Computed values

| crystal | space group | system | functional | remark | result | experiment |
|---|---|---|---|---|---|---|
| Ni2AsSb | P-6m2 | (11-20) surface, 7.5 Å film | PBEsol | - | surface energy 1.1 J/m2 | - |
| cubic Ge₃As₄ | #215 | - | PET-OMAD-S (machine-learned potential) | - | shear modulus (Hill average) 22.55 GPa; Young's modulus (Hill average) 57.90 GPa; elastic constant C11 64.74 GPa; elastic constant C12 34.68 GPa; elastic constant C44 29.58 GPa; Poisson's ratio (Hill average) 0.284 | - |
| HgZnTe2 | P3m1 | Bi substituting for Hg (site 1 of 3), 16.7% Bi | PBE | - | lattice constant a 4.512 Å; lattice constant c 22.93 Å; mean distance from the doped site to its 4 nearest neighbours 3.148 Å; change in volume per atom 1.611 % | - |
| rhombohedral In₃GaO₆ | #155 | - | MACE-MPA-0 (machine-learned potential) | - | energy of formation -1.8 eV/atom | - |
| orthorhombic NiSi (nickel monosilicide) | #59 | (010) surface plane, t_film = 13.1 Å | LDA | - | work function 5.0 eV | NiSi (Pnma): work function 4.84 eV |
| monoclinic HfO2 | P21/c | - | SevenNet-0+D3(BJ) (machine-learned potential) | - | volume 11 Å³/atom | volume 11.53 Å³/atom (diffraction) |
| Sc3AlN4 | R-3m | - | PET-OMat-S+D3(BJ) (machine-learned potential) | - | volume 10 Å³/atom | - |
| VWN2 | Pmm2 | Nb substituting for V, 1 in 8 | revPBE | doubtful: it includes the strain energy of another functional's geometry | substitution energy 0.5 eV | - |
| orthorhombic Ru₅Ni | #31 | - | r2SCAN+rVV10 | - | density of states within about 0.4 eV of the Fermi level 1.004 states/eV per atom | - |
| trigonal HfZrSe₂Te₂ | #156 | - | LDA | - | density of states within about 0.4 eV of the Fermi level 0.226 states/eV per atom | - |
| tetragonal TiS₂ (titanium disulphide) | #122 | (110) surface plane, t_film = 5.7 Å | PBE | doubtful: the cells may differ in a second way, such as a distortion that only some of them made, so their differences needn't come from the stated change | surface energy 0.0 J/m2 | - |
| SnGeSiN4 | - | (100) film, about 14 Å thick (on the ordered crystal's own axes), with Hf for the outermost Sn | PBEsol | - | work function 4.3 eV | - |
| IrAsI | P3m1 | sheet, 4 layers | PBE | - | density of states within about 0.2 eV of the Fermi level 0.535 states/eV per atom | - |
| SrPt2 | Fd-3m | neutral Sr vacancy, 24-atom cell, Pt-rich | TPSS | doubtful: it includes the strain energy of another functional's geometry | defect formation energy -0.1 eV | - |
| orthorhombic TiRuO₄ | #65 | - | PBEsol | - | net moment 0.2 μB/atom | - |
| ScIn3N4 | P-43m | - | PBE+D2 | doubtful: it includes the strain energy of another functional's geometry | energy of mixing from ScN and InN in the F-43m structure 19.25 meV/atom | - |